First-principles data

Task: estimate the hybrid DFT (HSE06) result for the samarium iron thorium oxide Sm3Fe4ThO12 (R3, rhombohedral) (remark: 4f levels left out).
Answer: theoretical band gap 1.79 eV

Q: What does r2SCANh give for the silver aluminum sulfide AgAl3S5 (P3m1, trigonal)?
A: The theoretical band gap is 0.00 eV.

Task: estimate the hybrid DFT (HSE06) result for AcPaO4 (I41/amd).
Answer: theoretical band gap 4.24 eV

Q: What does hybrid DFT (HSE06) give for the barium lutetium zirconium oxide Ba2Lu2ZrO7 (C2/m, monoclinic)?
A: The theoretical band gap is 4.25 eV.

Task: estimate the DFT-PBE result for Ca2AlNbO6 (P21/c).
Answer: theoretical band gap 3.57 eV

Task: estimate the hybrid DFT (HSE06) result for NaLa(O2)2 (I-42d, tetragonal).
Answer: theoretical band gap 5.42 eV

Q: What does hybrid DFT (HSE06) give for KCaCl3 (R3c)?
A: The theoretical band gap is 6.82 eV.

As measured, As2O3 (phase not stated) has a band gap of 4.0 eV (approximate value).
Task: estimate the hybrid DFT (HSE06) result for As2O3 (R3m).
Answer: theoretical band gap 4.45 eV

Q: What does DD-r2SCANH give for NaLi3(SO4)2 (P2)?
A: The theoretical band gap is 10.78 eV.

When Ag2WO4 (Fd-3m) is measured, the band gap is 3.21 eV (powder, diffuse reflectance).
Task: estimate the r2SCAN+rVV10 result for Ag2WO4 (disilver tungstate) (Fddd, orthorhombic).
Answer: theoretical band gap 1.73 eV

Task: estimate the DFT (r2SCAN) result for the potassium lanthanum copper arsenide KLa2Cu2As3 (R3m, rhombohedral).
Answer: theoretical band gap 0.00 eV

Task: estimate the hybrid DFT (HSE06) result for the rubidium lanthanum zinc sulfide Rb2La2ZnS5 (P3m1, trigonal).
Answer: theoretical band gap 3.19 eV